Computed values

[HSEsol] orthorhombic YVO3: maximum magnetic moment on an individual atom = 1.48 Bohr magnetons, saturation magnetic polarisation J_s = 0.00 T; vs expt.: ordered moment 1.6 μB (distorted perovskite, below 71 K, for V, neutron scattering)
[r²SCAN] Ca3Al2P4 (001) surface [C2/c]: specific surface energy = 0.8 J m-2
[r²SCAN] ScNiCu [Pnma], (210) surface, no spin: WF = 3.9 eV
[r²SCAN] velikite (Cu2HgSnS4): compression modulus = 71 GPa
[r2SCAN+U] La2MnZrO6 [P2_1/c]: formation energy per atom = -3.5 eV/atom
[r2SCAN+rVV10] MgHgZn2S4 [I-42m]: highest AO figure of merit for longitudinal acoustic waves = 4.28 10⁻¹⁵ s³/kg, max. Brillouin FOM (n⁷p²/ρv) = 81.5 10⁻⁹ m² s/kg, pressure dependence of the mean index of refraction d⟨n⟩/dP = -0.71 10⁻³ per GPa, highest photoelastic stress coefficient = 24.7 per TPa
[r²SCAN] ScMgGa2 [P4/mmm]: computed E_g = 0.0 eV
[HSE06] MgSO3 [R-3]: computed minimum direct energy gap = 6.47 eV
[r²SCAN] Hf3NbC4 [Pm-3m]: formation energy per atom = -1.0 eV/atom
[Boltzmann equation in r2SCAN, with Mg's mass set to 65.4] Mg3MoN4 [Pmn21], temperature: 300, mass of: Mg, mass: 65.4: directionally averaged κ_L at 300 K from the r2SCAN phonon BTE with one element's mass altered = 31.66 W/(m K), lattice thermal conductivity along the most conductive direction at 300 K (BTE, r2SCAN, atomic mass of one element changed) = 33.84 W/(m K), r2SCAN BTE phonon thermal conductivity κ_ph in the direction of poorest heat conduction at 300 K, with one element assigned a different mass = 28.48 W/(m K), κ_lat anisotropy ratio (max/min) at 300 K from the r2SCAN phonon BTE with mass substitution on a single element = 1.19, isotopically pure average lattice thermal conductivity at 300 K (r2SCAN, BTE, one element's mass changed) = 34.82 W/(m K), average phonon linewidth-to-frequency ratio at 300 K from the r2SCAN Boltzmann transport equation with the mass of one element modified = 1.07 %
[r²SCAN] Y2Th [R-3m]: average volume per atom = 33 Å³ per atom
[PBEsol] NaB6 (100) surface [Pm-3m]: specific surface energy = 1.6 J m-2